How well do first-principles methods describe Pb7Sb8S19 (C2/c)?

Band gap
- calculated, r²SCAN+rVV10: 1.30 eV
- measured: 1.4 eV (heteromorphite)

Density
- calculated, r²SCAN+rVV10: 5.79 g/cm³
- measured: 5.73 g/cm³ (heteromorphite)

Volume
- calculated, r²SCAN+rVV10: 25.57 Å³/atom
- measured: 25.47 Å³/atom (diffraction)